Computed values

fcc titanium by DFT (PBEsol) → bulk modulus 114 GPa; vs experimental value: Ti (P63/mmc): bulk modulus 105.1 GPa (isothermal)
In6P2NAs3 in P31m by GFN1-xTB (tight binding) → bulk modulus 59 GPa
FePd3B4 in Cm by MACE-MPA-0 (machine-learned potential) → bulk modulus 193 GPa
rhombohedral Ti4S7Se in #160 by PET-OMAD-S (machine-learned potential) → bulk modulus 49 GPa
CaF2-type platinum dialuminide by PET-OMat-S (machine-learned potential) → bulk modulus 132 GPa
TaMo5N6 in Cm by PET-OMat-S (machine-learned potential) → bulk modulus 351 GPa
trigonal gallium(III) oxide in #164 by DFT (PBE) → bulk modulus 51 GPa; vs experimental value: Ga2O3 (β, C2/m): bulk modulus 185 GPa (single crystal)
CdZnSSe in Pmm2 by DFT (r2SCAN) → bulk modulus 64 GPa
β-tin monoselenide in #63 by rev-vdW-DF2 → bulk modulus 36 GPa; vs experimental value: SnSe (alpha-SnSe, GeS type, orthorhombic Pnma): bulk modulus 31.1 GPa (synchrotron powder XRD in DAC)
cubic MgAg2Sc in #225 by PET-OMat-S (machine-learned potential) → bulk modulus 73 GPa
GeSi9 in R3m by GFN1-xTB (tight binding) → bulk modulus 83 GPa
cubic RbCdCl3 in Pm-3m by PBEsol+D3 → bulk modulus 44 GPa